First-principles data

formula  space group  system  theory  result  expt.
SbSI (antimony sulfoiodide)  C2/m  point defect Se(I), 1 in 12  HSE06+D3(BJ)  calculated widest gap in the density of states around EF 1.921 eV; calculated energy gap between occupied and unoccupied states 0.000 eV  undoped SbSI (phase not stated): band gap = 1.79 eV (indirect forbidden, powdered single crystals, diffuse reflectance)
Cu₂LaLuO₂Se₂  P4mm  point defect V(La) (q = 0), 32-atom cell  r2SCAN+D3(BJ)-ATM  calculated widest gap in the density of states around EF 1.638 eV; calculated energy gap between occupied and unoccupied states 0.000 eV  -
CuPS₃  P4₂/mnm  point defect Se(S) (2-fold site), 1 in 24  DFT-r2SCAN  calculated widest gap in the density of states around EF 1.298 eV; calculated energy gap between occupied and unoccupied states 1.298 eV  undoped CuPS3 (P42/mnm): band gap = 2.2 eV (298 K, UV-vis diffuse reflectance)
Li5ReO6  C2/m  -  HSE12s  calculated widest gap in the density of states around EF 3.949 eV; calculated energy gap between occupied and unoccupied states 3.949 eV  -
InSiTe₃  P3̄1m  point defect Mo(In), 1 in 6  r2SCAN0  calculated widest gap in the density of states around EF 1.849 eV; calculated energy gap between occupied and unoccupied states 1.849 eV; net μ_spin per cell 3 μB; highest spin magnetic moment among all atomic sites 2.545 μB  -
BaSrZnWO6  F-43m  neutral Ba vacancy, 40-atom cell  TM  calculated widest gap in the density of states around EF 3.080 eV; calculated energy gap between occupied and unoccupied states 0.000 eV  undoped BaSrZnWO6 (Fm-3m): band gap = 3.5 eV (powder, 295 K, diffuse reflectance)
Bi2SiO5  Cmc21  Ge substituting for Si, 1 in 4  DFT (LDA)  calculated widest gap in the density of states around EF 2.685 eV; calculated energy gap between occupied and unoccupied states 2.685 eV  -
CaHfN₂  R3̄m  point defect P(N), 1 in 14  DFT-r2SCAN  calculated widest gap in the density of states around EF 0.686 eV; calculated energy gap between occupied and unoccupied states 0.686 eV  -
ordered PbS₀.₅Te₀.₅  P1̄  point defect V(Pb) (q = 0) (next to 3 S and 3 Te), 32-atom cell  DFT-PBEsol  calculated widest gap in the density of states around EF 0.618 eV; calculated energy gap between occupied and unoccupied states 0.000 eV  -
Cd₂MgSeTe₂  Cm  point defect Mg(Cd) (q = 0) (site 3 of 4), 36-atom cell  HSE12  calculated widest gap in the density of states around EF 2.209 eV; calculated energy gap between occupied and unoccupied states 2.209 eV  -
CuAlBr4  P-42c  -  SCAN0  calculated widest gap in the density of states around EF 4.903 eV; calculated energy gap between occupied and unoccupied states 4.903 eV  optical gap = 4.39 eV (powder, diffuse reflectance onset)
Cd₆S₄SeTe  P1  -  DFT-HSE06  calculated widest gap in the density of states around EF 1.261 eV; calculated energy gap between occupied and unoccupied states 1.261 eV  -